Computed values

| compound | space group | system | functional | volume per atom [Å³/atom] | expt. |
|---|---|---|---|---|---|
| LaAgSeTe | P21/c | - | PBE | 27.1 | - |
| 3C-silicon carbide | F-43m | (111) plane strained biaxially by +2% | PBEsol | 10.7 | unstrained SiC (F-43m): volume 10.35 Å³/atom (diffraction) |
| CoMnP | P-62m | - | SevenNet-l3i5 (machine-learned potential) | 11.3 | CoMnP (Pnma): volume 11.63 Å³/atom (diffraction) |
| Ru<sub>2</sub>WTi | P4/mmm | - | PBEsol | 14.3 | - |
| SiCl3 | C2/m | - | rev-vdW-DF2 | 28.4 | - |
| ordered NiGe<sub>0.125</sub>Si<sub>0.875</sub> | Pm | - | PBEsol | 12.0 | - |
| MnCrRb<sub>2</sub>F<sub>10</sub> | Pmc2<sub>1</sub> | - | PBE+U | 16.8 | - |
| ordered Na<sub>0.5</sub>Li<sub>0.5</sub>Cl<sub>0.5</sub>I<sub>0.5</sub> | R3m | P = 1 GPa | LDA | 22.0 | - |
| bcc iridium | - | - | PBE | 15.1 | Ir (Fm-3m): volume 14.15 Å³/atom (diffraction) |
| ordered WS<sub>1.5</sub>Se<sub>0.5</sub> | P3m1 | - | GFN1-xTB (tight binding) | 17.4 | - |
| MgCd2ZnO4 | Pm | +3% uniaxial strain along [001] | MACE-MPA-0 (machine-learned potential) | 14.4 | - |
| rhombohedral perovskite lanthanum aluminate | - | under uniaxial strain of +2.4% in the [1-100] direction | PBE | 11.4 | unstrained LaAlO3 (R-3c): volume 11.05 Å³/atom (diffraction) |